formula  symmetry  system  theory  remark  result  experimental value
2H-ZnS  -  -  PBE+D3(BJ)  -  volume 19.8 Å³ per atom  volume 19.81 Å³/atom (diffraction)
HfCl₄  P2/c  -  PBE+D3(BJ)  -  density 3.899 g/cc; mean nearest-neighbor separation 2.376 Å; a 6.305 Å; length of lattice vector b 7.388 Å; unit cell dimension c 6.175 Å; ∠(a, c) of the conventional cell 108.5 °  density 3.9 g/cm³, a = 6.327, b = 7.377, c = 6.2 Å (diffraction, on the paper's own axes)
GeBiSbTe₄  I4̄m2  -  r²SCAN  -  ΔEf -0.01 eV/atom  -
zinc-blende BP  -  -  PBE  -  polycrystalline Poisson's ratio ν (Hill average) 0.123; Vickers hardness HV from an empirical formula 24.55 GPa; polycrystalline longitudinal sound velocity 11.31 km s⁻¹; transverse acoustic velocity vT in polycrystalline form 7.420 km s⁻¹; Debye characteristic temperature from elastic data 1065 K  Poisson's ratio 0.19, microindentation hardness 37 GPa (sphalerite, low-temperature form), Debye temperature 985 K
W₂Sn₂SeTe₇  Pm  -  optB88-vdW  -  ΔEf 0.00 eV/atom  -
Hf₂ZrCN  R3m  (0001) biaxial strain, ε = -1%  SCAN  -  volume 14.3 Å³ per atom  -
CuMnP  P4/nmm  -  PBE  -  volume 12.5 Å³ per atom  -
LiTiV₂O₆  Cm  (100) biaxial strain, ε = -1.6%  PBE+U  -  net magnetization 0.30 μB per atom  -
SiC  I-4m2  +1% biaxial strain in the (001) plane  PBE+D3(BJ)-ATM  -  density of states within about 0.2 eV of the Fermi energy 0.232 states/eV per atom; half-trace of the in-plane stress tensor (compression negative) 2.102 GPa  -
OsRu₃Sb₈  C2/m  -  PBEsol  -  mean Sb-site bond distance (CN = 4) 2.701 Å  -
Mg₆S₅Se  P3m1  -  PBEsol  -  volume 23.1 Å³ per atom  -
Cs₂AuMnCl₆  P3̄m1  -  HSEsol  -  theoretical Eg 0.00 eV  -
zinc-blende GaAs  F-43m  on the lattice of AlAs  PBEsol  -  theoretical Eg 0.36 eV  unstrained GaAs (zincblende, F-43m): band gap 1.42 eV (300 K, spectroscopic ellipsometry)
CdAlGaS₄  I4̄  -3% equibiaxial strain in (110), other strain components zero  mBJ  -  hole effective mass mh* harmonically averaged over directions 0.629 m_e  -
BiScSe₂Te  R3m  -  HSE06  -  theoretical Eg 1.73 eV  -
RhCu₃  Cmmm  +1.5% equibiaxial strain in (001), other strain components zero  PET-OMAD-S (machine-learned potential)  without LO-TO splitting  maximum zone-center phonon frequency (no LO-TO splitting) 254 cm-1  -
rock-salt SrTe  Fm3̄m  (111) biaxial strain, ε = -2.4%  PBE  -  theoretical Eg 1.49 eV  unstrained SrTe (Fm-3m): smallest direct gap 3.6 eV (optical spectroscopy)
InTe  -  free-standing 2D crystal, with the lattice vectors of InSe  PBEsol  -  CBM depth below vacuum 3.71 eV  -
YPd2Si2  I4/mmm  on the lattice of YNi2Si2  LDA  -  theoretical Eg 0.00 eV  unstrained YPd2Si2 (I4/mmm): band gap 0 eV (a metal, no gap)
SnGeSi₁₀  Cm  -  SevenNet-0 (machine-learned potential)  -  minimum optical phonon frequency ω_min at the Γ point (imaginary modes negative) 82.32 cm-1  -
MoNb₂CN₂  P6̄m2  -  MACE-MPA-0 (machine-learned potential)  -  elastic stiffness constant C44 68.49 GPa; polycrystalline Poisson's ratio ν (Hill average) 0.353; polycrystalline longitudinal sound velocity 7.539 km s⁻¹; transverse acoustic velocity vT in polycrystalline form 3.592 km s⁻¹; Debye characteristic temperature from elastic data 543.1 K  -
La₂Cl₃Br₃  Pm  under +5.4% shear between [010] and [001]  PBE  -  theoretical smallest valence-to-conduction band gap at the same k-point 3.159 eV  -
Ca₃In  Fm3̄m  (001) biaxial strain, ε = -1%  WC  -  volume 30.8 Å³ per atom  -
Rh₅B₄  P6₃/mmc  uniaxial [112̄0] strain of +2%  MACE-MPA-0 (machine-learned potential)  -  energy difference ΔE with respect to the unstrained lattice 2.028 meV per atom; uniaxial stress (+ tensile, − compressive) 2.960 GPa  -
CoSb₆S₂  P6̄2m  -  AM05  doubtful: it includes the strain energy of another functional's geometry  ΔEf 0.23 eV/atom  -
HfZr₃Se₈  P3̄m1  (0001) biaxial strain, ε = +0.5%  PBE+D3(BJ)  -  lattice strain perpendicular to the (0001) planes -0.195 %  -
Cd2SeTe  P3m1  +1.6% biaxial strain in the (0001) plane, other dimensions held  bond-order (force field)  -  minimum optical phonon frequency ω_min at the Γ point (imaginary modes negative) 56.62 cm-1  -
HfZr₃N₄  Cmmm  under +3.38% shear between [100] and [001]  PET-OMat-S (machine-learned potential)  -  energy difference ΔE with respect to the unstrained lattice 8.148 meV per atom; shear stress 6.454 GPa  -
MgSe  P6₃mc  -  PBE  -  minimum optical phonon frequency ω_min at the Γ point (imaginary modes negative) 19.68 cm-1; ε∞ (isotropic average) 4.673; mean long-wavelength refractive index 2.162; birefringence n∥ − n⊥ relative to the optic axis 0.005  MgSe (phase not stated): refractive index 2.44 (at 589 nm); MgSe (rock-salt, Fm-3m): electronic permittivity 5.95
CdMnTe₂  R3̄m  -  RPBE  -  density of states within about 0.4 eV of the Fermi energy 0.352 states/eV per atom; highest spin moment of any atom 4.223 Bohr magnetons  -
Sc4AlN5  C2/m  -  PBEsol  -  volume 10.7 Å³ per atom  -
CoAu₂Cu  C2/m  under +4.5% shear between [100] and [010]  EAM (force field)  -  energy difference ΔE with respect to the unstrained lattice 2.870 meV per atom; shear stress 1.419 GPa  -